GGA-PBEsol predicts that YFe4As2 in P42/mnm has an atomic volume of 13.3 Å³/atom.
GGA-PBEsol gives YAu4 in C2/m (remark: doubtful: it relaxed to a cell whose proportions differ from the given one's by over 8%) an atomic volume of 18.5 Å³/atom.
PET-OMAD-S (machine-learned potential) gives HfPdZn4 in P4/mmm an atomic volume of 14.9 Å³/atom.
r2SCAN meta-GGA predicts that Sc4Rh2CoPd in R-3m has an atomic volume of 16.5 Å³/atom.
GGA-PBEsol gives CdZn2STeSe in I2_12_12_1 an atomic volume of 22.2 Å³/atom.
GGA-PBEsol gives Co2Pd2Ni5 in C2/m an atomic volume of 11.4 Å³/atom.
As measured, VO2 (Pnma) has a volume of 11.21 Å³/atom (diffraction). r2SCAN meta-GGA gives paramontroseite VO2 an atomic volume of 10.5 Å³/atom.
SevenNet-l3i5 (machine-learned potential) predicts that Nb5Ge in Cmmm (remark: doubtful: it relaxed to a cell whose proportions differ from the given one's by over 8%) has an atomic volume of 17.9 Å³/atom.
r2SCAN+D3(BJ) predicts that TaVCdBr6 in Cm has an atomic volume of 25.4 Å³/atom.
r2SCAN meta-GGA predicts that Sc3TiIr4 in P4/mmm has an atomic volume of 16.2 Å³/atom.
HSE06 hybrid DFT gives CaAg2GeS4 in I222 an atomic volume of 22.4 Å³/atom.
GGA-PBEsol gives Rb2Hg3Sn2S8 in P-1 an atomic volume of 28.0 Å³/atom.